According to rVV10, a sheet of Ge2SSe [P21/m] (2 layers) has a mean nearest-neighbor separation of 2.509 Å, a thickness between the outermost atoms of 7.940 Å and an average interlayer spacing of 5.371 Å.

According to MACE-MPA-0 (machine-learned potential), VSnH [P-6m2, no. 187] (remark: doubtful: it relaxed to a cell whose proportions differ from the given one's by over 8%) has a lowest zone-center optical phonon frequency (negative if imaginary) of 135.7 1/cm.

At the DFT (PBEsol) level, the rhombohedral V2O3(0001) surface (thickness t = 4.7 Å) shows a DOS within ~0.2 eV of EF of 0.733 states/eV per atom and a spin polarization ratio near the Fermi energy of 63.07 %.

At the PET-OMat-S (machine-learned potential) level, Pt5PdSi3 [C2, no. 5] shows a bulk elastic modulus of 191 GPa.

At the HSE06 hybrid DFT level, K2Ga3 [I4/mmm, no. 139] shows a computed E_gap of 0.7 eV.

According to HSE06@PBE, Ca2NI [R-3m, no. 166] has a computed smallest direct gap of 3.590 eV.

At the DFT (PBE) level, the TaWMo(11-20) surface [P3m1, no. 156] (thickness t = 4.5 Å) shows a mean nearest-neighbor separation of 2.593 Å, an extent of the slab's atomic coordinates along the surface normal of 2.316 Å and a min. internuclear distance of 2.558 Å.

According to DFT (PBE), the (10-11) surface of In [R-3m] (14.4 Å film) has a WF of 3.8 eV. When In (I4/mmm) is measured, the work function is 4.12 eV.

At the PET-OMat-S (machine-learned potential) level, NiZnSn8 [C222, no. 21] shows an isotropic shear modulus μ (Hill approximation) of 15.57 GPa and a modulus of elasticity (Hill average) of 42.03 GPa.

At the DFT (PBEsol) level, cubic AlN [F-43m, no. 216] shows a unit-cell edge length a of 4.378 Å, a mass density of 3.245 g/cm³, a mean nearest-neighbor separation of 1.896 Å and a min. internuclear distance of 1.896 Å. When it is measured, a = 4.38 Å (zincblende, 298 K). When AlN (wurtzite, P63mc) is measured, the density is 3.26 g/cm³ (300 K).

According to SevenNet-l3i5 (machine-learned potential), Ta2BP [R-3m, no. 166] has a mean atomic volume of 14 Å³/atom.

At the DFT (PBEsol) level, SiC [Pmma, no. 51] shows a unit-cell edge length a of 2.993 Å, a b lattice parameter of 3.108 Å and a unit-cell edge length c of 9.132 Å.

According to DFT (PBEsol), the (11-20) surface of Na2MnN2 [P-3m1] (4.5 Å film) has a DOS within ~0.2 eV of EF of 0.430 states/eV per atom, a spin polarization ratio near the Fermi energy of -60.63 % and a maximum site-projected spin moment of 2.748 μ_B.

At the DFT (PBE) level, the C49 TiSi2(0 0 1) surface [Cmcm, no. 63] (thickness t = 5.3 Å) shows a DOS within ~0.2 eV of EF of 0.513 states/eV per atom.

According to DFT (PBEsol), the NaLiAl2O4(0 1 0) surface [C2/m, no. 12] (thickness t = 5.7 Å) has a VBM depth below vacuum of 5.6 eV.

At the MACE-MPA-0 (machine-learned potential) level, CsKTl2O2 [P-1, no. 2] shows a formation energy per atom of -1.0 eV atom⁻¹.

According to DFT (PBE), the (11-20) surface of Li3LaCSe [P3m1] (8.1 Å film) has a VBM depth below vacuum of 3.2 eV.

According to DFT (PBEsol), perovskite KMgF3 [Pm-3m] has a computed largest energy gap near the Fermi level of 7.106 eV and a computed HOMO-LUMO energy gap ΔEHL of 7.106 eV.

At the r2SCAN meta-GGA level, Lu2S3 [R-3c, no. 167] shows a mean atomic volume of 24 Å³/atom.

According to PW91, the Co2SbAsS2(0 0 1) surface [P21, no. 4] (thickness t = 11.5 Å) has a CBM depth below vacuum of 4.6 eV.

According to PBE+D3(BJ), CuSb2AlTe5 [P3m1, no. 156] has a unit-cell edge length a of 4.117 Å and a unit-cell edge length c of 16.36 Å.

At the r2SCAN+rVV10 level, Y4TiNi3O12 [P-1] shows a magnetic moment of 0.2 Bohr magnetons per atom.

According to PBEsol+D3, Al4PBi2Sb [I-42m] (remark: doubtful: it includes the strain energy of another functional's geometry) has a formation energy per atom of -0.1 eV atom⁻¹.

According to DFT (PBEsol), the (001) surface of γ-SnF2 [P41212] (6.2 Å film) has a CBM depth below vacuum of 3.0 eV.

At the SevenNet-l3i5 (machine-learned potential) level, the rocksalt RbBr(1 1 0) surface [Fm-3m, no. 225] (thickness t = 4.8 Å) shows a surface energy of 0.1 J m-2.

According to SevenNet-0 (machine-learned potential), the LaTaO4(0 1 0) surface [Cmc21, no. 36] (thickness t = 15.0 Å) has a surface energy of 0.7 J m-2.

At the DFT (PBE) level, BaSrZr2O6 [Amm2, no. 38] shows a formation energy per atom of -3.3 eV atom⁻¹.

At the r2SCAN+rVV10 level, Cl substituting for S (site 3 of 4) in WMo3S4Te4 [P3m1] (1 in 16) shows a unit-cell edge length a of 3.350 Å, a unit-cell edge length c of 26.74 Å, a doped-site bond distance d_avg, averaged over the 3 nearest neighbours of 2.543 Å and a relative variation of the volume per atom of 0.487 %.

At the r2SCAN+rVV10 level, rhombohedral CrCl3 shows a maximum site-projected spin moment of 2.666 μ_B. Measurements on CrCl3 (R-3) find an ordered moment of 2.86 μB (single crystal, for Cr, 5.5 K, single-crystal neutron diffraction).

At the vdW-DF-cx level, the SrCo2As2(1 0 1) surface [I4/mmm, no. 139] (thickness t = 3.8 Å) shows a magnetic moment of 0.4 Bohr magnetons per atom.

At the DFT (PBEsol) level, In-site Mg (next to 4 Ag, 2 Cu and 6 In) in Ag3Cu3In2 [Pmm2, no. 25] (25% Mg doping) (remark: doubtful) shows a unit-cell edge length a of 2.891 Å, a b lattice parameter of 8.878 Å, a unit-cell edge length c of 4.971 Å, a doped-site bond distance d_avg, averaged over the 12 nearest neighbours of 2.873 Å and a relative variation of the volume per atom of -3.572 %.

According to DFT (PBE), the (110) surface of Ti2ZnSi [Pmmm] (9.0 Å film) has a mean nearest-neighbor separation of 2.651 Å, an extent of the slab's atomic coordinates along the surface normal of 7.420 Å and a min. internuclear distance of 2.499 Å.